DFT results

| Crystal | Symmetry | System | Method | Remark | Result | measured |
|---|---|---|---|---|---|---|
| In1 Mg3 Rh3 | R-3m, rhombohedral | - | PET-OMat-S (machine-learned potential) | - | elastic constant C44 50.33 GPa; Poisson's ratio (Hill average) 0.271; longitudinal speed of sound in a polycrystal 5.099 km/s; transverse speed of sound in a polycrystal 2.857 km/s; elastic Debye temperature 363.8 K | - |
| Bi1 Cu1 O8 W2 | P1, triclinic | - | PBEsol | - | lattice constant a 5.009 Å; lattice constant b 6.022 Å; lattice constant c 6.166 Å; density 8.017 g/cm³; mean distance to the nearest neighbour 1.871 Å | a = 6.074, b = 6.083, c = 5.006 Å (crystal structure determination, on the paper's own axes) |
| Al2 Se5 | C2/m, monoclinic | [010] axis strained uniaxially by -1% | optB88-vdW | - | computed smallest direct gap 1.519 eV | - |
| ordered Mg0.25Hg0.5Zn0.25S | P3m1, trigonal | - | PBEsol | doubtful | lattice thermal conductivity along the c axis at 300 K 0.805 W/(m K) | - |
| ordered In0.2Ga0.2Al0.6N | R3m, rhombohedral | +3% (0001) biaxial strain | r2SCAN | - | lowest optical phonon at the zone centre (negative if imaginary) 79.78 cm⁻¹; mean lattice thermal conductivity at 300 K 59.49 W/(m K); lattice thermal conductivity across the c axis at 300 K 77.30 W/(m K); mean lattice thermal conductivity at 300 K with a single isotope of each element 60.76 W/(m K) | - |
| Al1 B4 P1 Sb4 | R3m, rhombohedral | - | PET-MAD-S 1.6 (machine-learned potential) | - | lowest optical phonon at the zone centre (negative if imaginary) 45.30 cm⁻¹ | - |
| C1 O1 Sn4 | P2/m, monoclinic | - | HSE06 | - | energy of formation 0.3 eV per atom | - |
| C2 Zr3 | C2/m, monoclinic | - | PET-MAD-S 1.6 (machine-learned potential) | - | bulk modulus 135 GPa | - |
| Al7 Au1 Ba2 | P-4m2, tetragonal | - | PBEsol | - | lowest optical phonon at the zone centre (negative if imaginary) 28.90 cm⁻¹; resistivity from phonons at 300 K (along c) 88.92 μΩ cm; electron-phonon coupling constant λ 0.434; electrons' mean free path at 300 K 6.093 nm | - |
| AgMgZnGaS4 | I-4 | - | SevenNet-0 (machine-learned potential) | - | volume 22 Å³ per atom | - |
| Mo4 Nb2 W3 | P-3m1, trigonal | - | HSE06 | - | volume 16 Å³ per atom | - |
| ordered ScSi1.5Ge0.5 | R-3m, rhombohedral | - | LDA | - | energy of formation -0.3 eV per atom | - |
| Ca1 Mg7 Se8 | F-43m, cubic | - | PBEsol+D3(BJ) | - | volume 27 Å³ per atom | - |
| Ca1 Mo2 O5 | P21/m, monoclinic | +3% (100) biaxial strain | HSE06 | doubtful: the cell isn't fully relaxed | computed band gap 0.2 eV | - |
| Ca2 Co1 O3 | Immm, orthorhombic | - | CHGNet 0.3.0 (machine-learned potential) | without LO-TO splitting | top optical phonon 486 cm⁻¹ | - |
| Ru1 Si2 Zr2 | Immm, orthorhombic | [001] axis strained uniaxially by +0.5% | r2SCAN | - | lattice constant a 3.832 Å; lattice constant b 5.276 Å; lattice constant c 8.297 Å; density 6.727 g/cm³; mean distance to the nearest neighbour 2.564 Å; shortest distance from Si to its first shell of neighbours 2.392 Å | - |
| ordered K1.5Na0.5Te2O5 | Pm, monoclinic | - | AM05 | - | hole mass (harmonic mean over directions) 2.633 m_e | - |
| Al2 B2 O7 Sr1 | R32, rhombohedral | - | PBEsol | - | volume 14 Å³ per atom | volume 13.84 Å³/atom (diffraction) |
| F2 Hg1 | Pnma, orthorhombic | - | r2SCAN | - | volume 13 Å³ per atom | F2 Hg1 (Fm-3m): volume 14.17 Å³/atom (diffraction) |
| In2TlAl2Sb5 | Imm2 | - | HSE06 | - | computed band gap 0.5 eV | - |
| Al1 O3 Si1 | P-31m, trigonal | - | SevenNet-0 (machine-learned potential) | - | elastic constant C44 35.26 GPa; Poisson's ratio (Hill average) 0.287; longitudinal speed of sound in a polycrystal 8.742 km/s; transverse speed of sound in a polycrystal 4.775 km/s; elastic Debye temperature 706.2 K | - |
| chalcopyrite AgGaS2 | I-42d | -1.5% biaxial strain in the (110) plane | HSE06 | - | strain normal to the (110) plane 1.384 % | - |
| Ba1 Cd3 Te4 | P4/mmm, tetragonal | - | TASK | - | density of states within about 0.2 eV of the Fermi level 0.341 states/eV per atom | - |
| C3 Nb2 Si3 W4 | P3m1, trigonal | - | r2SCAN | - | density 11.15 g/cm³; mean distance to the nearest neighbour 2.344 Å; lattice constant a 3.000 Å; lattice constant c 19.89 Å; mean distance from the Nb site to its 6 nearest neighbours 2.459 Å | - |
| Ca1 In2 O4 | Cmcm, orthorhombic | - | SevenNet-l3i5+D3(BJ) (machine-learned potential) | without LO-TO splitting | top optical phonon 608 cm⁻¹ | - |
| Ag2 Sc1 Y1 | Fm-3m, cubic | - | vdW-DF3-opt2 | - | lowest optical phonon at the zone centre (negative if imaginary) 70.87 cm⁻¹ | - |
| Al1 As3 In4 N2 | R3m, rhombohedral | - | r2SCAN | - | energy of formation -0.1 eV per atom | - |
| Ca2 Cd1 I6 | P-31m, trigonal | - | mBEEF | doubtful: it includes the strain energy of another functional's geometry | energy of formation -1.5 eV per atom | - |
| Ga4 Pt3 Sr1 | P4/mmm, tetragonal | - | HSE06 | without LO-TO splitting | top optical phonon 198 cm⁻¹ | - |
| Ba1 Pd1 Si3 | I4mm, tetragonal | - | optB88-vdW | - | density of states within about 0.2 eV of the Fermi level 0.401 states/eV per atom | - |
| AuAlS2 | P2/c | +2.25% uniaxial strain along [001], other dimensions held | PBEsol | - | lowest optical phonon at the zone centre (negative if imaginary) 46.75 cm⁻¹ | - |
| Be1 Cd1 P4 Pb2 | I-4, tetragonal | at the lattice parameters of BeCdSn2P4 | r2SCAN | - | computed band gap 0.2 eV | - |